Calculated properties

Pd4Ag5 intermetallic [Immm, orthorhombic] | HSE06 | average volume per atom 16.4 Å³/atom
Ba5AuZn4 [P4/mmm], -0.75% uniaxial strain along [100] | PET-MAD-S 1.6 (machine-learned potential) | average volume per atom 33.1 Å³/atom
Sc4Sb2GeP [P-3m1, trigonal] | BEEF-vdW | average volume per atom 22.7 Å³/atom
niobium phosphide (Nb4P5) [I4/m, tetragonal] | r2SCAN | average volume per atom 17.1 Å³/atom
A15 Cr3Pt [Pm-3n], +1.5% biaxial strain in the (111) plane | r2SCAN | average volume per atom 12.5 Å³/atom; vs lab value: unstrained Cr3Pt (Pm-3n): volume = 13.08 Å³/atom (diffraction)
C9H8BrNO2 [P-1, triclinic], pressure: 8 GPa | rVV10 | average volume per atom 8.0 Å³/atom; vs lab value: C9H8BrNO2 (P-1) at ambient pressure: volume = 11.08 Å³/atom (296 K, diffraction)
B1 cadmium(II) selenide, [001] axis strained uniaxially by +0.75% | AM05 | average volume per atom 22.6 Å³/atom; vs lab value: unstrained CdSe (P63mc): volume = 28.05 Å³/atom (diffraction)
rutile molybdenum(IV) oxide | SCAN | average volume per atom 11.4 Å³/atom; vs lab value: volume = 11.02 Å³/atom (diffraction)
Ca2Fe2N3 [C2/m], -2.4% uniaxial strain along [010] | r2SCAN | average volume per atom 12.2 Å³/atom
Nb4ZnC2As [P-6m2, hexagonal] | PBEsol | average volume per atom 14.1 Å³/atom
CoPd3Pt3 [R3m], no spin | r2SCAN | average volume per atom 14.4 Å³/atom
Hg2SnSiP4 [Ama2, orthorhombic] | PET-MAD-S 1.6+D3(BJ) (machine-learned potential) | average volume per atom 22.9 Å³/atom
Y3Co2Sn3 intermetallic [C2/m, monoclinic] | PBEsol | average volume per atom 21.5 Å³/atom
lithium titanium oxide (LiTi3O6) [Cm, monoclinic] | r2SCAN | average volume per atom 10.3 Å³/atom
Fr2AsOF5 [I4mm, tetragonal], [110] axis strained uniaxially by -0.8% | HSE06 | average volume per atom 22.6 Å³/atom
tungsten ruthenium nickel silicide (WRuNiSi3) [R3m, rhombohedral] | r2SCAN | average volume per atom 14.7 Å³/atom
Rh5Ni intermetallic [Cmmm, orthorhombic] | PBEsol | average volume per atom 13.1 Å³/atom
perovskite potassium metatantalate, initial space group: Pm-3m | HSE06 | average volume per atom 12.7 Å³/atom; vs lab value: volume = 12.69 Å³/atom (298 K, diffraction)
ruthenium silver fluoride (RuAgF6) [P-31c, trigonal], pressure: 20 GPa | PBEsol | average volume per atom 10.7 Å³/atom
Sr3Sb2O8 [R-3m], +1% biaxial strain in the (0001) plane | PET-OMAD-S (machine-learned potential) | average volume per atom 15.8 Å³/atom
NiAl2 intermetallic [C2/m, monoclinic], biaxially strained by -1.5% in the (100) plane | PBEsol | average volume per atom 13.1 Å³/atom
niobium tantalum germanide (NbTaGe) [I4/mmm, tetragonal] | HSE12s | average volume per atom 17.1 Å³/atom
WMo2S2Se2Te2 [P3m1, trigonal] | PET-OMat-S+D3(BJ) (machine-learned potential) | average volume per atom 20.9 Å³/atom
InGaNSb [P3m1], at 6 GPa | PBEsol | average volume per atom 18.4 Å³/atom
magnesium zinc mercury arsenide (Mg4ZnHgAs4) [P3m1, trigonal], [0001] axis strained uniaxially by -4.5% | PBEsol | average volume per atom 20.2 Å³/atom
Cd4SSeTe2 [I-42m, tetragonal] | PBEsol | average volume per atom 29.9 Å³/atom
FeCo6Pt7 intermetallic [C2/m, monoclinic], biaxially strained by +2% in the (001) plane | EAM (force field) | average volume per atom 13.1 Å³/atom
CoNiCu intermetallic [P4/nmm, tetragonal] | MACE-MPA-0 (machine-learned potential) | average volume per atom 11.3 Å³/atom
fergusonite lanthanum orthoniobate [C2/c, monoclinic] | HISS | average volume per atom 13.7 Å³/atom; vs lab value: volume = 13.85 Å³/atom (diffraction)
tungsten aluminum oxide (WAlO4) [Immm, orthorhombic], pressure: 10 GPa | PBEsol (remark: doubtful: the cells may differ in a second way, such as a distortion that only some of them made, so their differences needn't come from the stated change) | average volume per atom 9.7 Å³/atom; vs lab value: WAlO4 (C2/m) at ambient pressure: volume = 9.78 Å³/atom (diffraction)
stannite-type Cu2HgGeS4, [100] axis strained uniaxially by -2% | r2SCAN | average volume per atom 19.8 Å³/atom; vs lab value: unstrained Cu2HgGeS4 (I-42m): volume = 19.84 Å³/atom (diffraction)
Ca2IrO4 [I4/mmm] | PBEsol | average volume per atom 12.7 Å³/atom; vs lab value: Ca2IrO4 (P-62m): volume = 11.70 Å³/atom (diffraction)